Simulation summary

Within PBEsol, a neutral Au-site vacancy (site 1 of 2) in Nb13Au3 (space group Pmmm) (32-atom cell) is found to have a mean outward shift of the defect site's first shell of neighbours of -0.070 Å and a largest shift of a host atom of 0.101 Å.
Within HSEsol, ZrTiN (010) (space group C2/m) (9.5 Å film) (remark: doubtful: it includes the strain energy of another functional's geometry) is found to have a surface energy of 2.50 J/m2.
Within r²SCAN, Ta2Ni4AlGe5 (space group I4/mmm) is found to have a formation energy of -0.04 eV/atom.
A substitutional In impurity at the Mg site (2-fold site) in BaMg5Au2 (space group Immm) (1 in 20) was studied in r²SCAN, where its substitution energy equals -0.24 eV.
A substitutional Cl impurity at the P site (site 2 of 2) in Y6P3TeSe2 (space group P-1) (1 in 9) was studied in MS0 (remark: doubtful: it includes the strain energy of another functional's geometry), where its substitution energy equals 1.18 eV.
A (11-20) slab of Ag3Al (about 9 Å thick, with Au for the outermost Ag) was studied in HSE12s, where its calculated band gap equals 0.00 eV.
Within r²SCAN, Sc2ZrIn (space group I-4m2) is found to have a formation energy of -0.29 eV/atom.
Ta2TiNb3Mo10 (space group Amm2) was studied in r²SCAN, where its mean distance from Ti to its 8 nearest neighbours equals 2.773 Å.
A substitutional Na impurity at the Mo site in scheelite-type calcium molybdenum oxide (space group I4_1/a) (1 in 4) was studied in HSE06, where its calculated widest gap near the Fermi level equals 1.956 eV, its calculated gap between filled and empty levels equals 0.286 eV, its net spin moment of the cell equals 5 μB and its largest spin moment on one atom equals 1.192 μB. Measurements on undoped CaMoO4 (tetragonal scheelite, I41/a) find a band gap of 4.5 eV (single crystal, optical absorption).
Zr2Ta2WC5 (space group Cm) was studied in r²SCAN, where its lattice constant a equals 5.548 Å, its lattice constant b equals 3.204 Å and its lattice constant c equals 13.21 Å.
Within HSE06, Cs2PdTe2 (space group Pbam) is found to have a bulk modulus of 21 GPa.
Within r²SCAN, V4CoRu3 (space group Im-3m) is found to have a calculated band gap of 0.00 eV.
Within r²SCAN, Ga2Al2NP3 (space group P3m1) is found to have a lattice constant a of 3.676 Å and a lattice constant c of 12.15 Å.
A neutral Se-site vacancy (site 2 of 4) in TaMo3Se4Te4 (space group P1) (24-atom cell, from the pure elements) was studied in rVV10 (remark: doubtful: it relaxed to a cell whose proportions differ from the given one's by over 8%), where its formation energy equals 2.60 eV.
Within PET-MAD-S 1.6 (machine-learned potential), Hf2PSe (space group R3m) is found to have a formation energy of -1.32 eV/atom.
Within r2SCAN+D3(BJ)-ATM+SOC, Ga substituting for Sb in Hf2Ti2BiSb (space group I4mm) (1 in 5) (remark: doubtful: it includes the strain energy of another functional's geometry) is found to have a substitution energy of 0.15 eV.
Ta2VMo3 (110) (space group P4/mmm) (8.9 Å film) was studied in r²SCAN, where its mean distance to the nearest neighbour equals 2.645 Å, its distance between the film's outermost nuclei equals 6.769 Å and its shortest distance between two atoms equals 2.506 Å.
Sc3HfCu2 (110) (space group P4/mmm) (4.5 Å film) was studied in PBEsol, where its surface energy equals 1.35 J/m2.
Within HSEsol, ordered Mg0.4Zn0.6S0.6Te0.4 (11-20) (space group R3m) (6.1 Å film) is found to have an ionization potential of 6.17 eV.
Ca4Ag2ZnGa (11-20) (space group R-3m) (7.7 Å film) was studied in PBEsol (remark: doubtful), where its density of states within about 0.2 eV of the Fermi level equals 0.844 states/eV per atom.
Within r²SCAN, Nb2IrPdSi2 (010) (space group Pmc2_1) (14.6 Å film) is found to have a surface energy of 2.82 J/m2.
Within LDA, MgAg2TiS4 (100) (space group I-4) (14.1 Å film) is found to have an ionization potential of 6.00 eV.
Within r²SCAN, LaZnGe2 (space group Cmcm) is found to have a density of states within about 0.2 eV of the Fermi level of 0.315 states/eV per atom.
Within r2SCAN+D3(BJ), a two-dimensional crystal of niobium(IV) sulfide (space group R3m) (2 layers) is found to have a mean distance to the nearest neighbour of 2.474 Å, a height between the outermost atoms of 8.932 Å and a mean spacing of the layers of 5.878 Å.